DFT results

Al2 Te3 [Cc], at 1 GPa by GGA-PBEsol -> volume 30.1 Å³/atom
Rb2AcLaSe4 [P2/m] by GGA-PBEsol -> volume 34.2 Å³/atom
Al3 Co2 Ta1 [P4/mmm] by LDA -> volume 12.6 Å³/atom
BaInGa3 [I-4m2] by AM05 -> volume 23.6 Å³/atom
InAl3N3As [Pm], at 8 GPa by PET-OMAD-S (machine-learned potential) -> volume 13.3 Å³/atom
Cu3 Pt1 [Pm-3m] by GGA-PBEsol -> volume 12.3 Å³/atom
Nb3TaMo4 [P4/mmm] by r²SCAN+rVV10 -> volume 16.5 Å³/atom
Zr2PdSb3 [P-4m2] by GGA-PBEsol -> volume 21.8 Å³/atom
Sn1 Ti2 [P6<sub>3</sub>/mmc] by MACE-MPA-0 (machine-learned potential) -> volume 18.2 Å³/atom; vs measured: volume = 17.81 Å³/atom (diffraction)
BaSrPdPtH8 [Cm] by GGA-PBEsol -> volume 12.7 Å³/atom
Be2 C3 [Pnnm] by vdW-DF3-opt1 -> volume 8.1 Å³/atom
Na2BaP2 [I4/mmm] by PET-OMAD-S (machine-learned potential) -> volume 24.3 Å³/atom
MnCoNiMg [F-43m] by MS-PBEl -> volume 12.6 Å³/atom
Ag1 Cu3 Pt1 [R3m] by EAM (force field) -> volume 13.5 Å³/atom
Al1 As2 Ga2 In1 Sb2 [Amm2] by LDA -> volume 26.7 Å³/atom
Ba1 O6 Pt3 [Cmmm] by r²SCAN -> volume 13.0 Å³/atom
AgAuAl2O4 [P-6m2] by PET-OMat-S (machine-learned potential) -> volume 11.4 Å³/atom
Bi1 F6 Hg1 Li1 [P3] by r²SCAN -> volume 12.2 Å³/atom
Ni1 Pt7 [Fm-3m], biaxial ε<sub>∥</sub> = -1%, (001) plane by GGA-PBEsol -> volume 14.5 Å³/atom
Ga5 N2 Sb3 [R3m] by HSE -> volume 21.4 Å³/atom
Ba2 La1 O6 Ru1 [R-3], ε_[0001] = +1%, uniaxial by PET-OMat-S+D3(BJ) (machine-learned potential) (remark: not the ground state) -> volume 15.8 Å³/atom; vs measured: unstrained Ba2 La1 O6 Ru1 (P-1): volume = 15.59 Å³/atom (diffraction)
In1 O2 Rb1 [R3m] by GGA-PBEsol -> volume 15.5 Å³/atom
Cd1 S4 Sr3 [Pm-3m] by r²SCAN+D4+SOC -> volume 25.7 Å³/atom
TiAg2Sb [P4/mmm] by GGA-PBEsol -> volume 17.9 Å³/atom
N6 Sc5 Y1 [P2/m] by HSE -> volume 11.9 Å³/atom
Cu2 La1 Lu1 O2 Se2 [P4mm] by SevenNet-0 (machine-learned potential) -> volume 17.1 Å³/atom
Bi1 Cs1 S2 [R-3m] by LDA -> volume 28.7 Å³/atom
Ag1 V1 Zn2 [P4/mmm] by PET-OMAD-S (machine-learned potential) -> volume 14.1 Å³/atom
Cr1 Hf2 In1 [Cmmm] by HSEsol -> volume 18.6 Å³/atom
trigonal Se [P3<sub>1</sub>21] by r²SCAN+rVV10 -> volume 26.8 Å³/atom; vs measured: volume = 26.10 Å³/atom (diffraction)
ZrCuGe [P63/mmc] by LDA -> volume 15.7 Å³/atom
Cs4AuHCl2 [P2/m], +0.5% uniaxial strain along [010] by r²SCAN -> volume 42.6 Å³/atom